Simulation summary

crystal, symmetry, experiment, functional, result
Nb3TeBr4Cl3, No. 156, -, r²SCAN+rVV10, ρ 4.80 g/cc; energy above the convex hull of competing phases 2 meV/atom; E_coh 4.25 eV per atom
PbHfO3, No. 161, "PbHfO3 (perovskite, Pbam): band gap 3.4 eV (optical measurement)", HSE06 hybrid DFT, calculated direct band gap 4.08 eV